Computed values

| compound | symmetry | system | method | remark | result | lab value |
|---|---|---|---|---|---|---|
| Cd3SSeTe | C222_1 | - | BEEF-vdW | - | hole effective mass (harmonic mean over directions) 0.169 m_e; excess enthalpy over a mechanical mixture of I-4m2 Cd3Se2Te and I-4m2 Cd3S2Te 0.740 meV/atom | - |
| Ba2ClLuO3 | P4/nmm | - | DFT-PBEsol | - | electron effective mass m* 0.63 m_e | - |
| EuGe2-type BaSi2 | - | -1.2% uniaxial deformation along [0001] | DFT-HSE06 | - | volume 25.2 Å³ per atom | unstrained BaSi2 (P-3m1): volume = 25.20 Å³/atom (diffraction) |
| ferroelectric LiNbO3 | R3c | +2.4% uniaxial deformation along [0001] | GW (G0W0@HSE06) | - | theoretical direct gap E_g,dir 5.644 eV | unstrained LiNbO3 (R3c): smallest direct gap = 4.0 eV (single crystal, 298 K, direct transition) |
| NaScSeTe | I2_12_12_1 | - | rev-vdW-DF2 | - | theoretical bandgap 1.89 eV | - |
| Ag2Ni5Pd3 | C2 | - | PBEsol+SOC | - | magnetic moment 0.37 Bohr magnetons per atom | - |
| HgTe | P3221 | +1.2% shear strain between [11-20] and [0001] | r2SCAN+D4 | - | strain energy 0.243 meV/atom; shear stress component 0.206 GPa | - |
| AlLu | Pm-3m | - | SevenNet-l3i5 (machine-learned potential) | without LO-TO splitting | top zone-centre optical mode 236 cm^-1 | - |
| Ge2Ni2PtRu | P4mm | - | DFT-PBEsol | without LO-TO splitting | top zone-centre optical mode 290 cm^-1 | - |
| HLiTe | Ama2 | - | DFT (LDA) | - | theoretical direct gap E_g,dir 1.739 eV | - |
| BCLa4Pd2Zn2 | I4/mmm | - | AM05 | - | volume 22.4 Å³ per atom | - |
| CaYPdAg | F-43m | - | MACE-MPA-0 (machine-learned potential) | - | formation energy from the elements -0.54 eV atom⁻¹ | - |